First-principles data

r2SCAN+rVV10 run on orthorhombic TiSc2O5 (space group Cmc21) finished: heat of formation = -3.71 eV/atom
DFT (r2SCAN) run on cubic AlTcHf2(3 1 0) surface (space group Fm-3m) finished: workfunction = 3.76 eV
G₀W₀@r2SCAN run on BaTeS3 (space group Pnma) finished: calculated minimum direct G0W0 band gap without excitonic effects = 3.35 eV
DFT (r2SCAN) run on K2PaF7 (space group C2/c) finished: mean atomic volume = 15.3 Å³ per atom; vs measured: volume = 15.44 Å³/atom (diffraction)